Simulation summary

Crystal  Space group  System  Method  Result  experimental value
CuMnO2  C2/m  -  r2SCAN+U+rVV10  bulk modulus 134 GPa  bulk modulus = 116 GPa (monoclinic distorted delafossite, powder, synchrotron XRD in diamond anvil cell)
La2FeSn4  Amm2  -  r2SCAN  mass density 7.08 g/cc; signed distance to the hull of all other phases (positive above) 47 meV/atom; E_coh 4.23 eV/atom; electronic density of states at the Fermi level N(E_F) 0.44 per eV per atom  -
Sb4Se3S3(010)  Pmc21  -  the study of adsorption in HSE06 (starting from r2SCAN+rVV10's structures)  energy of adsorption of CO from the Heyd–Scuseria–Ernzerhof (HSE06) functional -0.05 eV  -
Cu6Mn9O20  P-1  -  r2SCAN+U  E_f -1.57 eV/atom  -
ScRh2Sn2  Pmmn  -  r2SCAN, from the Fermi surface  average plasma frequency 3.80 eV  -
TaGeSi(11-21)  P3212  -  r2SCAN  work function 4.39 eV  -
Mg2HgSe3  Cc  -  HSE06  net magnetic moment μ 0.00 μB/atom  -
LuNi2 Laves phase  Fd-3m  -  r2SCAN  mean E_vac for a set of vacancies 1.41 eV  -
Ta2CH2  P-3m1  -  r2SCAN  E_f -0.39 eV/atom  -
Zr4CuGe  I422  -  RPBE  CO adsorption energy (RPBE) -2.726 eV  -
Mn5Sn7(301)  I4mm  -  r2SCAN  γ_surf 0.78 J m⁻²  -
SrNi2As2(102)  I4/mmm  without spin polarization  r2SCAN+rVV10  work function 4.08 eV  -